First-principles data

Compound & Space group & System & Functional & Remark & Result & observed \\
\hline
Ni$_3$Ru$_2$Si$_{10}$ & I4/mmm & - & LDA & - & electronic density of states near the Fermi level (within about 0.4 eV) 0.318 states/eV per atom & - \\
CoNi$_3$Si$_8$ & R$\bar{3}$m & under +2.25% shear between [1$\bar{1}$00] and [11$\bar{2}$0] & GGA-PBE & - & electronic density of states near the Fermi level (within about 0.4 eV) 0.234 states/eV per atom; strain energy E$_s$ 1.457 meV atom⁻¹; shear stress 1.610 GPa & - \\
ζ-Mn$_2$N & - & +2.4% uniaxial deformation along [001] & GGA-PBE & - & electronic density of states near the Fermi level (within about 0.4 eV) 0.752 states/eV per atom; spin polarisation near the Fermi level 3.09 %; largest local magnetic moment (spin contribution) 1.914 μB; strain energy E$_s$ 3.957 meV atom⁻¹; uniaxial normal stress (compression negative) 5.646 GPa & unstrained Mn2N (ξ-Fe2N type, Pbcn): ordered moment 1.4 μB (for Mn, 230 K, neutron diffraction) \\
Al$_9$Nb$_3$Ti$_4$ & P4/mmm & under biaxial strain of -2% in the (001) plane & revTPSS & - & electronic density of states near the Fermi level (within about 0.4 eV) 0.617 states/eV per atom; average in-plane stress (σ$_{xx}$ + σ$_{yy}$)/2 (tensile > 0) -4.909 GPa & - \\
C$_3$Hf$_2$Zr & P2$_1$/m & - & LDA & - & electronic density of states near the Fermi level (within about 0.4 eV) 0.149 states/eV per atom & - \\
NiVTe4 & P21/m & -2.4% uniaxial strain along [010] & GGA-PBEsol & - & electronic density of states near the Fermi level (within about 0.4 eV) 0.590 states/eV per atom; strain energy E$_s$ 1.937 meV atom⁻¹; uniaxial normal stress (compression negative) -1.349 GPa & - \\
C$_4$Ta$_3$V & P2$_1$/m & under biaxial strain of +2% in the (001) plane & GGA-PBEsol & - & electronic density of states near the Fermi level (within about 0.4 eV) 0.397 states/eV per atom; strain energy E$_s$ 16.09 meV atom⁻¹; average in-plane stress (σ$_{xx}$ + σ$_{yy}$)/2 (tensile > 0) 11.98 GPa & - \\
B$_5$InP$_6$ & P$\bar{6}$2m & - & PBE+D3(BJ) & doubtful & electronic density of states near the Fermi level (within about 0.4 eV) 0.065 states/eV per atom & - \\
CoNb$_3$S$_6$ & P6$_3$22 & - & GFN1-xTB (tight binding) & - & electronic density of states near the Fermi level (within about 0.4 eV) 0.821 states/eV per atom & - \\
Si3C & P3m1 & at 4.5 GPa & GGA-PBE & - & electronic density of states near the Fermi level (within about 0.4 eV) 0.270 states/eV per atom & - \\
CoSi$_8$Ti$_7$ & Pm & - & r²SCAN & - & electronic density of states near the Fermi level (within about 0.4 eV) 0.533 states/eV per atom & - \\
RuCoIrPtSi8 & Pmm2 & +2.4% biaxial strain in the (001) plane & r²SCAN & - & electronic density of states near the Fermi level (within about 0.4 eV) 0.288 states/eV per atom; strain energy E$_s$ 14.06 meV atom⁻¹; average in-plane stress (σ$_{xx}$ + σ$_{yy}$)/2 (tensile > 0) 6.648 GPa & - \\
TiMo2NbS8 & P3m1 & -3% uniaxial strain along [1-100] & PBE+D3(BJ) & - & electronic density of states near the Fermi level (within about 0.4 eV) 0.289 states/eV per atom; strain energy E$_s$ 9.475 meV atom⁻¹; uniaxial normal stress (compression negative) -5.522 GPa & - \\
Fe$_6$Ge$_6$Nb & P6/mmm & ferromagnetic & r²SCAN+rVV10 & - & electronic density of states near the Fermi level (within about 0.4 eV) 0.451 states/eV per atom; spin polarisation near the Fermi level -38.04 %; largest local magnetic moment (spin contribution) 2.496 μB & Fe6Ge6Nb (P6/mmm): ordered moment 2.05 μB (for Fe, 2 K, powder neutron diffraction) \\
CN$_2$NbTa$_2$ & Imm2 & - & vdW-DF-C09 & - & electronic density of states near the Fermi level (within about 0.4 eV) 0.239 states/eV per atom & - \\
NbO$_9$Sr$_3$Zr$_2$ & P$\bar{3}$m1 & +0.75% uniaxial deformation along [11$\bar{2}$0] & GGA-PBE & - & electronic density of states near the Fermi level (within about 0.4 eV) 0.200 states/eV per atom; strain energy E$_s$ 0.467 meV atom⁻¹; uniaxial normal stress (compression negative) 1.367 GPa & - \\